Within r2SCAN+rVV10, Li2HgSnSe4 [No. 121] is found to have an average volume per atom of 25.7 A^3/atom. Fe8Al [No. 139] was studied in r2SCAN, where its largest atomic magnetic moment equals 2.77 μB, its volume magnetization μ0M equals 2.24 T, its modulus of the electron spin polarization P(EF) equals 47 % and its ferromagnetic stabilization energy relative to the lowest competing magnetic order equals 220 meV per magnetic atom. ScCoAl [Cmcm] was studied in r2SCAN, where its average volume per atom equals 15.5 A^3/atom. Within HSE06, Y3InO6 [No. 148] is found to have a magnetization M of 0.00 μ_B/atom. Within r2SCAN+rVV10, RuIn3 [No. 136] is found to have an average volume per atom of 22.2 A^3/atom. Measurements on Mg2Pb (Fm-3m) find a volume of 26.38 Å³/atom (293 K, diffraction). Mg2Pb [No. 62] was studied in r2SCAN, where its average volume per atom equals 24.6 A^3/atom. Within HSE06, Sc2GeO5 [No. 15] is found to have a calculated band gap of 5.87 eV. Within G₀W₀@r2SCAN, before the exciton, SeO2 [No. 135] is found to have a calculated QP gap Eg (G₀W₀, no e–h interaction) of 5.82 eV. NaTlBaO3 [C2/c] was studied in r2SCAN, where its magnetization M equals 0.00 μ_B/atom. Within r2SCAN+rVV10, a neutral Zn monovacancy in ZnAl4As4Se [No. 160] (at the Zn-rich extreme) is found to have a defect formation energy of 2.69 eV. Within r2SCAN+D4, GeSi2As3 [No. 12] is found to have an average volume per atom of 23.3 A^3/atom. Within r2SCAN, the Ca5B3N6(100) surface [No. 229] is found to have an electron work function of 3.15 eV.